First-principles data

AlB2-type NbB2 (space group P6/mmm) by optPBE-vdW => volume 9.4 Å³/atom
orthorhombic Ga2AlN3 (space group C222, #21) by r²SCAN => volume 11.1 Å³/atom
cubic ordered Sr0.25Ca0.75Po (space group Pm-3m, #221), (110) in-plane biaxial strain of +0.5% by PET-MAD-S 1.6 (machine-learned potential) => volume 36.1 Å³/atom
pyrochlore NaTaO3 by MACE-MPA-0+D3(BJ) (machine-learned potential) => volume 14.2 Å³/atom; vs experimental value: NaTaO3 (Pnma): volume 11.74 Å³/atom (diffraction)
monoclinic AuCu2Al (space group P21/m, #11) by GGA-PBEsol => volume 13.6 Å³/atom
tetragonal Nb5V2 (space group I4/mmm, #139) by r²SCAN => volume 16.7 Å³/atom
monoclinic Re3Fe2Co3 (space group Pm, #6) by SevenNet-l3i5 (machine-learned potential) => volume 12.5 Å³/atom
monoclinic VReSe4 (space group Cm, #8), at 6 GPa by r2SCAN+D3(BJ) => volume 18.3 Å³/atom
orthorhombic LaLu5IrSe2 (space group Amm2, #38) by GGA-PBEsol => volume 23.1 Å³/atom
CdAl4Sb4Se (space group R3m), +2.4% uniaxial strain along [11-20] by PET-MAD-S 1.6+D3(BJ) (machine-learned potential) => volume 29.2 Å³/atom
Ti2MnPt2CoAl2 (space group P-4m2) by PET-OMat-S (machine-learned potential) => volume 13.9 Å³/atom
triclinic PdPtSe2O6 (space group P-1, #2) by r2SCAN+rVV10 => volume 14.9 Å³/atom